Computed values

| formula | symmetry | case | method | result | experimental value |
|---|---|---|---|---|---|
| rhombohedral metallic rhodium (Rh) | R3̄m | - | r2SCAN meta-GGA | V/N 13.8 Å³ per atom | Rh (Fm-3m): volume 13.75 Å³/atom (diffraction) |
| hexagonal V₆NiBi₂ | P6̄2m | - | DFT-LDA | heat of formation 0.25 eV per atom | - |
| trigonal GaAl₅As₄Sb₂ | P3m1 | - | HSE06 hybrid DFT | calculated VBM–CBM gap 0.58 eV | - |
| monoclinic Sr₂SnH₈ | C2/m | - | OFR2 | calculated VBM–CBM gap 2.38 eV | - |
| rhombohedral Zn₄Hg₃Se₃Te₄ | R3m | +1% biaxial strain in the (0001) plane | SG4 | V/N 28.5 Å³ per atom | - |
| orthorhombic MoPtTi | Cmmm | - | r2SCAN meta-GGA | V/N 15.5 Å³ per atom | - |
| Ta4Co7Ag | R-3m | -3% uniaxial strain along [1-100], other dimensions held | PBEsol+DMFT | largest paramagnetic-state d-shell local moment at long times 0.324 Bohr magnetons; max. instantaneous d moment 1.497 Bohr magnetons; mass enhancement m*/m 1.394 | - |
| tetragonal AgCu₂GaTe₄ | I4̄2m | - | MACE-MPA-0 (machine-learned potential) | bulk modulus B 43 GPa | - |